crystal	symmetry	system	method	remark	result	lab value
Mg₅MnPt₆(001) surface	Immm	18.7 Å thick	HSE06	-	calculated band gap 0.00 eV	-
Cd₂HgS₃	Cm	P substitutional on S (site 2 of 6), 1/18 substitution	HSE06	doubtful: it includes the strain energy of another functional's geometry	substitution energy 2.71 eV	-
Ca2NiWO6	P21/c	-	HSEsol	-	largest spin moment on one atom 1.747 μB	ordered moment = 1.94 μB (for Ni, at 10 K, by neutron diffraction, on a powder)
MoCr(110) surface	Pm3̄m	8.4 Å thick	r2SCAN	-	density of states within about 0.2 eV of the Fermi level 1.016 states/eV per atom	-
CoNiCu₃(112̄0) surface	R3m	7.4 Å thick	HSE06	doubtful	work function 4.19 eV	-
RuRh₃Al₈	Immm	-	PBEsol	doubtful: it relaxed to a cell whose proportions differ from the given one's by over 8%	density of states within about 0.4 eV of the Fermi level 0.377 states/eV per atom; energy of mixing from RuAl2 and RhAl2 in the I4/mmm structure 14.57 meV/atom	-
BaSe₃	P2₁2₁2	P substitutional on Se (site 2 of 3), 1/24 substitution	r2SCAN	-	substitution energy 1.59 eV	-
Sn₃Si₃CGe₅	Cm	As substitutional on Ge (site 1 of 5), 1/15 substitution	PBEsol	-	substitution energy 0.09 eV	-
Fe₇Pt₃Ni₂	P2/m	-	r2SCAN	-	density of states within about 0.4 eV of the Fermi level 0.654 states/eV per atom; spin polarisation near the Fermi level -57.42 %; largest spin moment on one atom 3.018 μB	-
WMoPd₄(101) surface	P4/mmm	10.6 Å thick	r²SCAN-L	-	work function 4.50 eV	-
Mg₃V₂O₈	R3̄m	-	HSE06	-	density 3.478 g/cm³; mean distance to the nearest neighbour 1.765 Å; lattice constant a 5.568 Å; lattice constant c 16.15 Å; mean distance from Mg to its 4 nearest neighbours 2.056 Å	Mg3V2O8 (orthorhombic, Cmce): density = 3.473 g/cm³ (calculated from unit cell, X-ray)
Mn₃Rh₂Pt	P3̄m1	-	PET-OMat-S (machine-learned potential)	-	shear modulus (Hill average) 83.19 GPa; Young's modulus (Hill average) 210.9 GPa; elastic constant C11 269.4 GPa; elastic constant C12 97.65 GPa; elastic constant C13 86.99 GPa; elastic constant C33 281.5 GPa	-
V₂CrMn(110) surface	Fm3̄m	8.1 Å thick	r2SCAN	-	density of states within about 0.2 eV of the Fermi level 0.938 states/eV per atom	-
CsAcTe₂(112̄0) surface	R3̄m	7.2 Å thick	HSE06	-	mean distance to the nearest neighbour 3.382 Å; distance between the film's outermost nuclei 5.413 Å; shortest distance between two atoms 3.173 Å	-
ZrCoGe(010) surface	Pnma	7.8 Å thick	MACE-MPA-0 (machine-learned potential)	-	surface energy 2.07 J/m²	-
ZnTiN₂(010) surface	Pna2₁	16.2 Å thick	r2SCAN	-	electron affinity 2.47 eV	-
HfZr2Se3TeS2	Cm	-	LDA	doubtful: it includes the strain energy of another functional's geometry	energy of mixing from HfZr2Se3Te3 and HfZr2Se3S3 in the Cm structure 5.614 meV/atom	-
CsRbAuP	Ama2	-	N12-SX	-	calculated band gap 1.50 eV	-
Mg₂Pb₅S₅Se₂	Cm	P substitutional on S (site 5 of 5), 1/15 substitution	HSE06	doubtful: it includes the strain energy of another functional's geometry	substitution energy 2.30 eV	-
CsRbSb₂S₄(100) surface	C2	11.8 Å thick	PBEsol	-	electron affinity 2.89 eV	-
orthorhombic V₂O₅	Pmmn	-	PBEsol+DMFT	-	largest lasting moment of a d shell in the paramagnet 0.044 μB; largest instantaneous moment of a d shell 1.462 μB	-
AgIn3Sn2S8	R3m	Pb substituting for Sn (6-fold site), 1 in 4	HISS	-	density of states within about 0.4 eV of the Fermi level 0.005 states/eV per atom	-
L12 Pt₃Sn	Pm3̄m	Li substitutional on Sn, 1/8 substitution	PET-OMat-S (machine-learned potential)	-	substitution energy -0.29 eV	-
NbMo₄	I4/m	-	PBEsol	-	density of states within about 0.2 eV of the Fermi level 0.529 states/eV per atom; shear modulus (Hill average) 116.9 GPa; Young's modulus (Hill average) 305.1 GPa; elastic constant C11 430.0 GPa; elastic constant C12 197.4 GPa; elastic constant C13 156.0 GPa	-